Simulation summary

PBEsol gives Hf4FeIr3 (I4/mmm) a N(E) within ~0.2 eV of EF of 0.708 states/eV per atom, a spin polarization near the Fermi level of 8.29 %, an elastic stiffness c11 of 263.6 GPa, an elastic stiffness c12 of 127.7 GPa, an elastic stiffness c13 of 200.0 GPa and an elastic stiffness c33 of 205.2 GPa.
MACE-MPA-0 (machine-learned potential) gives In6CN2 (C2/m) a formation energy from the elements of 0.46 eV per atom.
SevenNet-l3i5 (machine-learned potential) gives B2 MnPd (-3% isotropic strain within the (111) plane) (remark: not the ground state) a strain energy of 20.29 meV atom⁻¹ and a mean in-plane stress (negative in compression) of -7.146 GPa.
r2SCAN predicts that InGa2AlAs4 (Pm) (+1.5% uniaxial deformation along [100]) has a d_max from Ga to its first coordination shell of 2.524 Å.
rev-vdW-DF2 predicts that IF5 (Cmc2_1) (+2% isotropic strain within the (001) plane) has a V/N of 17.1 Å³ per atom. Measurements on unstrained IF5 (C2/c) find a volume of 15.91 Å³/atom (diffraction).
PBEsol predicts that Cu4ZrSnO6 (Cm) has a V/N of 12.5 Å³ per atom.
GAM predicts that MnFe2PtPd2 (P2/m) (remark: not the ground state) has a net spin moment of 1.87 μB/atom.
MACE-MPA-0 (machine-learned potential) predicts that TiW3CN3 (P3m1) has a G_VRH of 99.57 GPa, a Hill Young's modulus EH of 273.7 GPa, an elastic stiffness c11 of 459.8 GPa, an elastic stiffness c12 of 283.3 GPa, an elastic stiffness c13 of 319.6 GPa and an elastic stiffness c33 of 531.8 GPa.
HSE06 predicts that Li2Ge2S3 (C2/m) (on the lattice of Li2Ge2Se3) has a mean nearest-neighbour distance of 2.358 Å and a mean distance between the sulfur site and the 6 closest atoms of 2.674 Å.
r2SCAN gives Cd5Zn2Se7 (R3m) a conduction-band effective mass of 0.10 m0.
PBEsol predicts that SrMgO4 (C2) has a transverse wave speed cT in a polycrystalline solid of 3.114 km/s and a θD from the mean sound velocity of 452.6 K.
PET-OMAD-S (machine-learned potential) predicts that Sc4Hf2TlIn (P4/mmm) (+1.5% isotropic strain within the (001) plane) has a strain energy of 1.525 meV atom⁻¹ and a mean in-plane stress (negative in compression) of 0.750 GPa.